## KVP2S7 (space group C2)
r²SCAN results
average volume per atom: 24.3 Å³/atom
measured: volume = 23.32 Å³/atom (diffraction)

## Cs4Ni3PdO8 (space group No. 38)
r²SCAN results
average volume per atom: 22.4 Å³/atom

## TaFe3 (space group No. 156)
r²SCAN results
average volume per atom: 13.2 Å³/atom

## MgCd3B4O10 (space group No. 1)
r²SCANh results
average volume per atom: 10.7 Å³/atom

## Lu2ZnSe4 (space group Fd-3m)
HSE06+D3 results
average volume per atom: 24.9 Å³/atom

## Mn2TiReO6 (space group No. 146)
r²SCAN+U results
average volume per atom: 11.2 Å³/atom

## Na3Sc3Zr2Se10 (space group No. 12)
r²SCAN+rVV10 results
average volume per atom: 24.8 Å³/atom

## Li2ReP (space group No. 129)
r²SCAN results
average volume per atom: 12.5 Å³/atom

## LaLuSe3 (space group No. 63)
r²SCAN results
average volume per atom: 26.8 Å³/atom

## PtInI7 (space group No. 2)
r²SCAN+rVV10 results
average volume per atom: 39.2 Å³/atom

## HfPd2CdSb2 (space group No. 122)
r²SCAN results
average volume per atom: 21.6 Å³/atom

## V2ZnB2 (space group No. 187)
GGA-PBE results
average volume per atom: 10.8 Å³/atom

## Rh2RuO6 (space group No. 136)
GGA-PBEsol results
average volume per atom: 10.3 Å³/atom

## Cs2Rb7I9 (space group No. 38)
r²SCAN results
average volume per atom: 58.0 Å³/atom

## LiLuSi2N4 (space group No. 4)
r²SCAN results
average volume per atom: 11.1 Å³/atom

## NiPdPt2O6 (space group No. 65)
r²SCAN results
average volume per atom: 11.1 Å³/atom

## TlBiSe2 (space group P-3m1)
r²SCAN+rVV10 results
average volume per atom: 30.1 Å³/atom

## CsBSe3 (space group No. 14)
r²SCAN results
average volume per atom: 29.8 Å³/atom
measured: volume = 28.56 Å³/atom (diffraction)

## Rb2CuCl4 (space group I4/mmm)
r²SCAN+rVV10 results
average volume per atom: 26.9 Å³/atom
measured: Rb2CuCl4 (Cmce): volume = 28.70 Å³/atom (diffraction)

## Pb2(BF4)IF2 (space group No. 35)
optB86b-vdW results
average volume per atom: 18.5 Å³/atom

## TiCrP (space group No. 189)
GGA-PBE results
average volume per atom: 12.8 Å³/atom
measured: volume = 12.96 Å³/atom (diffraction)

## YCuSb2 (space group P4/nmm), no spin
r²SCAN results
average volume per atom: 22.9 Å³/atom

## K2Tl2Al3F13 (space group P2/m)
r²SCAN+rVV10 results
average volume per atom: 15.0 Å³/atom

## EuOCl (space group No. 166)
r²SCAN results
average volume per atom: 21.0 Å³/atom
measured: EuOCl (P4/nmm): volume = 17.54 Å³/atom (diffraction)

## Ba2La3As4 (space group P-3m1)
r²SCAN results
average volume per atom: 36.6 Å³/atom

## cubic perovskite BaNbO3
GGA-PBE results
average volume per atom: 14.0 Å³/atom
measured: volume = 13.18 Å³/atom (diffraction)

## pyrite-type NiS2 (space group No. 205)
r²SCAN results
average volume per atom: 15.4 Å³/atom
measured: volume = 15.33 Å³/atom (diffraction)

## FeCrO4 (space group No. 13)
r²SCAN+U results
average volume per atom: 10.3 Å³/atom

## Mn3AsTe2 (space group No. 166)
r²SCAN results
average volume per atom: 21.9 Å³/atom

## Ca2AsH (space group No. 164)
GGA-PBE results
average volume per atom: 25.5 Å³/atom

## CaIn2Pb2 (space group No. 65)
r²SCAN+rVV10 results
average volume per atom: 27.5 Å³/atom

## Cs5Cd2Tl11 (space group No. 8)
r²SCAN+rVV10 results
average volume per atom: 38.0 Å³/atom